formula & space group & case & experimental value & functional & remark & average volume per atom [Å^3/atom] \\
\hline
C1 Ge6 Si1 & P3m1, trigonal & biaxial ε∥ = +0.75%, (0001) plane & - & GFN1-xTB (tight binding) & - & 21 \\
lithium metagermanate & P2₁2₁2₁, orthorhombic & - & Li2GeO3 (Cmc21): volume 10.66 Å³/atom (diffraction) & SevenNet-0 (machine-learned potential) & - & 12 \\
rutile-type zirconium(IV) oxide & P4₂/mnm, tetragonal & - & ZrO2 (P21/c): volume 11.72 Å³/atom (diffraction) & MACE-MPA-0 (machine-learned potential) & - & 13 \\
Nb4ZnC2P & P-6m2 & - & - & MS0 & - & 14 \\
Al1 B1 N2 & Cm, monoclinic & at 3 GPa & - & rev-vdW-DF2 & - & 9 \\
Ag2 Cu1 & P6₃/mmc, hexagonal & - & - & TPSS & - & 15 \\
Ag1 As1 Cl6 Cs1 & C2, monoclinic & under uniaxial strain of +1% in the [001] direction & - & r2SCAN & - & 34 \\
ordered MoOI₀.₅Br₁.₅ & P1, triclinic & - & - & LDA & doubtful & 21 \\
Au1 Rh3 Zn2 & P4/mmm, tetragonal & - & - & HSE06 & - & 14 \\
SnGeSeTe & R3m & -1.5% biaxial strain in the (0001) plane & - & PBEsol & - & 26 \\
Mg4 Ni1 Rh1 & P4/mmm, tetragonal & - & - & HSE06 & - & 17 \\
Sr3BaS4 & P4/mmm & - & - & MACE-MPA-0+D3(BJ) (machine-learned potential) & - & 28 \\
ordered Mg₀.₅Zn₀.₅Te & P4̄m2, tetragonal & biaxial ε∥ = -0.75%, (001) plane & - & r2SCAN+D4 & - & 31 \\
F2 O6 P2 Ti1 & P3̄m1, trigonal & - & - & HSE06+D3 & - & 13 \\
L12 FePd3 & Pm-3m & - & - & LDA & - & 14 \\
Ga1 Ir3 Ti2 & P4/mmm, tetragonal & - & - & revTPSS & - & 14 \\